formula & symmetry & case & method & remark & result & experiment \\
\hline
Ca₂SeTe & R3̄m & - & PBEsol on HSE06 bands with spin–orbit coupling & - & directionally averaged electron mobility at 300 K 76.11 cm²/Vs; μe,ab (300 K) 76.54 cm²/Vs; c-axis component of the electron mobility tensor at 300 K 75.27 cm²/Vs; μh (300 K, directional average) 63.61 cm²/Vs; mobility of holes parallel to the basal plane at T = 300 K 77.91 cm²/Vs; hole mobility along the c axis at 300 K 35.02 cm²/Vs & - \\
BeCN₂ & I4̄m2 & biaxial ε∥ = +4.5%, (001) plane & PBEsol on HSE06 bands with spin–orbit coupling & - & directionally averaged electron mobility at 300 K 96.55 cm²/Vs; average electron mobility in the strained plane at 300 K 41.35 cm²/Vs; mobility of electrons along the normal to the strained plane at T = 300 K 207.0 cm²/Vs; μh (300 K, directional average) 87.18 cm²/Vs; component of the hole mobility tensor normal to the strained plane at 300 K 172.6 cm²/Vs & - \\
K₂PtTe₂ & Immm & - & PBEsol on HSE06 bands with spin–orbit coupling & - & directionally averaged electron mobility at 300 K 34.07 cm²/Vs & - \\
B3 AlAs & - & - & PBEsol on HSE06 bands with spin–orbit coupling & - & directionally averaged electron mobility at 300 K 479.3 cm²/Vs; average electron mobility in the strained plane at 300 K 479.3 cm²/Vs; mobility of electrons along the normal to the strained plane at T = 300 K 479.3 cm²/Vs; μh (300 K, directional average) 195.8 cm²/Vs; mean in-plane hole mobility at 300 K (plane of strain) 195.8 cm²/Vs; component of the hole mobility tensor normal to the strained plane at 300 K 195.8 cm²/Vs & electron mobility = 280 cm²/(V s) (zincblende, 300 K), hole mobility = 0.02 m²/(V s) (zincblende, 298 K) \\
GaAlN₂ & Pmmn & biaxial ε∥ = -1%, (100) plane & PBEsol on HSE06 bands with spin–orbit coupling & - & directionally averaged electron mobility at 300 K 557.4 cm²/Vs; average electron mobility in the strained plane at 300 K 558.5 cm²/Vs; mobility of electrons along the normal to the strained plane at T = 300 K 555.1 cm²/Vs & Al0.5Ga0.5N (alloy, P63mc): electron mobility = 33.6 cm²/(V s) (film, doped, 1.4e+18 carriers per cm³, 295 K, Hall mobility, van der Pauw Hall effect) \\
AgZn₂AlO₄ & I4̄2m & - & PBEsol on HSE06 bands with spin–orbit coupling & - & directionally averaged electron mobility at 300 K 153.9 cm²/Vs; μe,ab (300 K) 160.7 cm²/Vs; c-axis component of the electron mobility tensor at 300 K 140.3 cm²/Vs & - \\
wurtzite BP & - & biaxial ε∥ = -1%, (0001) plane & PBEsol on HSE06 bands with spin–orbit coupling & doubtful & directionally averaged electron mobility at 300 K 3619 cm²/Vs; average electron mobility in the strained plane at 300 K 2895 cm²/Vs; mobility of electrons along the normal to the strained plane at T = 300 K 5068 cm²/Vs; μh (300 K, directional average) 2007 cm²/Vs; mean in-plane hole mobility at 300 K (plane of strain) 2176 cm²/Vs & unstrained BP (sphalerite, low-temperature, F-43m): hole mobility = 70 cm²/(V s) (298 K); unstrained BP (zincblende, F-43m): electron mobility = 40 cm²/(V s) (300 K, approximate) \\
GeSi₇ & P4̄m2 & uniaxially strained by -3% along [001] & PBEsol on HSE06 bands with spin–orbit coupling & - & directionally averaged electron mobility at 300 K 1580 cm²/Vs; μn (∥ stress, 300 K) 247.1 cm²/Vs; average electron mobility perpendicular to the stress at 300 K 2246 cm²/Vs; μh (300 K, directional average) 6588 cm²/Vs; hole mobility parallel to the applied stress at 300 K 7456 cm²/Vs; mean transverse hole mobility μh (⊥ loading axis, T = 300 K) 6155 cm²/Vs & - \\
Al₂NP & Cm & uniaxially strained by -3% along [100] & PBEsol on HSE06 bands with spin–orbit coupling & - & directionally averaged electron mobility at 300 K 484.6 cm²/Vs; μn (∥ stress, 300 K) 364.9 cm²/Vs; average electron mobility perpendicular to the stress at 300 K 544.4 cm²/Vs; μh (300 K, directional average) 100.6 cm²/Vs; hole mobility parallel to the applied stress at 300 K 48.36 cm²/Vs; mean transverse hole mobility μh (⊥ loading axis, T = 300 K) 126.7 cm²/Vs & - \\
half-Heusler HfPdSn & F4̄3m & biaxial ε∥ = +2.4%, (111) plane & PBEsol on HSE06 bands with spin–orbit coupling & - & directionally averaged electron mobility at 300 K 191.3 cm²/Vs; average electron mobility in the strained plane at 300 K 203.8 cm²/Vs; mobility of electrons along the normal to the strained plane at T = 300 K 166.3 cm²/Vs; μh (300 K, directional average) 217.6 cm²/Vs; mean in-plane hole mobility at 300 K (plane of strain) 130.2 cm²/Vs; component of the hole mobility tensor normal to the strained plane at 300 K 392.5 cm²/Vs & - \\
SnSi5 & I-4m2 & +1.5% uniaxial strain along [001] & PBEsol on HSE06 bands with spin–orbit coupling & doubtful & directionally averaged electron mobility at 300 K 1161 cm²/Vs; μn (∥ stress, 300 K) 1536 cm²/Vs; average electron mobility perpendicular to the stress at 300 K 974.2 cm²/Vs; μh (300 K, directional average) 4508 cm²/Vs; hole mobility parallel to the applied stress at 300 K 4252 cm²/Vs & - \\
Mg₃ZnO₄ & Cmmm & biaxial ε∥ = +2.4%, (001) plane & PBEsol on HSE06 bands with spin–orbit coupling & - & directionally averaged electron mobility at 300 K 215.7 cm²/Vs; average electron mobility in the strained plane at 300 K 221.4 cm²/Vs; mobility of electrons along the normal to the strained plane at T = 300 K 204.3 cm²/Vs & - \\
4H-SiC & - & biaxial ε∥ = -1.2%, (0001) plane & PBEsol on HSE06 bands with spin–orbit coupling & - & directionally averaged electron mobility at 300 K 1334 cm²/Vs; mobility of electrons along the normal to the strained plane at T = 300 K 1540 cm²/Vs; μh (300 K, directional average) 136.0 cm²/Vs; mean in-plane hole mobility at 300 K (plane of strain) 145.6 cm²/Vs; component of the hole mobility tensor normal to the strained plane at 300 K 116.7 cm²/Vs & SiC (4H, P63mc): electron mobility = 400 cm²/(V s) (1e+18 carriers per cm³, approximate value); unstrained SiC (4H, P63mc): hole mobility = 115 cm²/(V s) (298 K) \\
cinnabar (HgS) & P3₂21 & biaxial ε∥ = -1.5%, (101̄0) plane & PBEsol on HSE06 bands with spin–orbit coupling & - & directionally averaged electron mobility at 300 K 48.50 cm²/Vs; average electron mobility in the strained plane at 300 K 52.50 cm²/Vs; mobility of electrons along the normal to the strained plane at T = 300 K 40.50 cm²/Vs & unstrained HgS (cinnabar (α, hexagonal), P3121): electron mobility = 45 cm²/(V s) \\
ZnSiN2 & R3m & at 15 GPa & PBEsol on HSE06 bands with spin–orbit coupling & - & directionally averaged electron mobility at 300 K 307.8 cm²/Vs; μe,ab (300 K) 343.9 cm²/Vs; c-axis component of the electron mobility tensor at 300 K 235.4 cm²/Vs & - \\
CdAlAsS & R3m & - & PBEsol on HSE06 bands with spin–orbit coupling & doubtful & directionally averaged electron mobility at 300 K 788.7 cm²/Vs; μe,ab (300 K) 736.7 cm²/Vs; c-axis component of the electron mobility tensor at 300 K 892.7 cm²/Vs; μh (300 K, directional average) 125.8 cm²/Vs; mobility of holes parallel to the basal plane at T = 300 K 170.0 cm²/Vs; hole mobility along the c axis at 300 K 37.17 cm²/Vs & - \\
GaBAs₂ & R3m & pressurized to 5 GPa & PBEsol on HSE06 bands with spin–orbit coupling & - & directionally averaged electron mobility at 300 K 374.9 cm²/Vs; μe,ab (300 K) 361.2 cm²/Vs; c-axis component of the electron mobility tensor at 300 K 402.2 cm²/Vs; μh (300 K, directional average) 1260 cm²/Vs; mobility of holes parallel to the basal plane at T = 300 K 1614 cm²/Vs; hole mobility along the c axis at 300 K 550.8 cm²/Vs & - \\